{"formula": "(010) TiS5 surface", "sg": "Cmcm, orthorhombic", "xc": "r2SCAN+D4", "ionization energy [eV]": 5.44}
{"formula": "(010) Rb4SnO3 surface", "sg": "Pbca, orthorhombic", "xc": "r2SCAN+rVV10", "ionization energy [eV]": 1.65}
{"formula": "(100) CoTi7(CO3)16 surface", "sg": "P-1, triclinic", "xc": "DFT (r2SCAN)", "ionization energy [eV]": 7.64}
{"formula": "(100) TiGeO4 surface", "sg": "Cmmm, orthorhombic", "xc": "DFT (r2SCAN)", "ionization energy [eV]": 7.83}
{"formula": "(11-1) LaCuSe2 surface", "sg": "P21/c, monoclinic", "xc": "r2SCAN+rVV10", "ionization energy [eV]": 4.95}
{"formula": "GaGeTe", "sg": "R-3m", "case": "(0001) surface", "xc": "r2SCAN+rVV10", "ionization energy [eV]": 5.20}
{"formula": "(010) ordered Mg0.25Cd0.75S surface", "sg": "Pmn21, orthorhombic", "xc": "r2SCAN+rVV10", "ionization energy [eV]": 6.45}
{"formula": "(010) Li2CdGeO4 surface", "sg": "Pmn21, orthorhombic", "xc": "DFT (r2SCAN)", "ionization energy [eV]": 6.45}
{"formula": "ZrNF", "sg": "P21/c", "case": "(100) surface", "xc": "DFT (r2SCAN)", "ionization energy [eV]": 5.64}
{"formula": "(010) K2Cd(SeO4)2·2H2O surface", "sg": "P-1, triclinic", "xc": "DFT (r2SCAN)", "ionization energy [eV]": 7.27}
{"formula": "(100) cubic perovskite PbHfO3 surface", "xc": "DFT (r2SCAN)", "ionization energy [eV]": 5.48}
{"formula": "(100) α-SnSe surface", "xc": "r2SCAN+rVV10", "ionization energy [eV]": 4.69, "experimental value": "ionisation energy 4.92 eV (orthorhombic (GeS-type, Pnma), (100) face, XPS secondary cut-off)"}
{"formula": "GdBr2Cl", "sg": "C2/m", "case": "(001) surface", "xc": "r2SCAN+rVV10", "ionization energy [eV]": 7.88}
{"formula": "(001) SrZnB2O5 surface", "sg": "C2, monoclinic", "xc": "DFT (r2SCAN)", "ionization energy [eV]": 4.62}
{"formula": "Ag3SbO4", "sg": "P-43n", "case": "(110) surface", "xc": "DFT (r2SCAN)", "ionization energy [eV]": 5.60}
{"formula": "(110) chalcopyrite MgSiN2 surface", "xc": "DFT (r2SCAN)", "ionization energy [eV]": 5.48}
{"formula": "(110) Cu2ZnIn2S5 surface", "sg": "I-42d, tetragonal", "xc": "r2SCAN+rVV10", "ionization energy [eV]": 5.28}
{"formula": "Ba3In2O5Te", "sg": "P4/mmm", "case": "(001) surface", "xc": "DFT (r2SCAN)", "ionization energy [eV]": 5.76}
{"formula": "(110) LiHgAsO4 surface", "sg": "Cmcm, orthorhombic", "xc": "DFT (r2SCAN)", "ionization energy [eV]": 6.28}
{"formula": "(01-1) α-CuV2O6 surface", "xc": "r2SCAN+rVV10", "ionization energy [eV]": 8.05}
{"formula": "(001) CuAl2AsSe2 surface", "sg": "I-4m2, tetragonal", "xc": "DFT (r2SCAN)", "ionization energy [eV]": 4.94}
{"formula": "(110) Sr2La2O5 surface", "sg": "Cmce, orthorhombic", "xc": "r2SCAN+rVV10", "ionization energy [eV]": 4.44}
{"formula": "(111) Ti(CO3)2 surface", "sg": "Pa-3, cubic", "xc": "DFT (r2SCAN)", "ionization energy [eV]": 7.87}
{"formula": "(20-1) In4Se3S2 surface", "sg": "C2/m, monoclinic", "xc": "r2SCAN+rVV10", "ionization energy [eV]": 6.42}
{"formula": "Ti2Sn3O10", "sg": "Cmm2", "case": "(010) surface", "xc": "r2SCAN+rVV10", "ionization energy [eV]": 7.83}
{"formula": "(101) melilite-type Ca2MgGe2O7 surface", "xc": "DFT (r2SCAN)", "ionization energy [eV]": 6.07}
{"formula": "(010) SrAg2SiS4 surface", "sg": "I222, orthorhombic", "xc": "r2SCAN+rVV10", "ionization energy [eV]": 5.26}
{"formula": "(100) InAsTe3 surface", "sg": "C2/m, monoclinic", "xc": "DFT (r2SCAN)", "ionization energy [eV]": 5.14}
{"formula": "(001) NaSmO2 surface", "sg": "I41/amd, tetragonal", "xc": "DFT (r2SCAN)", "remark": "4f levels left out", "ionization energy [eV]": 4.03}
{"formula": "(010) Na3GeTe3 surface", "sg": "P21/c, monoclinic", "xc": "r2SCAN+rVV10", "ionization energy [eV]": 4.64}
{"formula": "(100) tetragonal Sr2ZnMoO6 surface", "xc": "r2SCAN+rVV10", "ionization energy [eV]": 5.91}
{"formula": "(100) NaCl-type CsI surface", "xc": "r2SCAN+rVV10", "ionization energy [eV]": 5.72, "experimental value": "CsI (Pm-3m): ionisation energy 6.4 eV (photoemission threshold)"}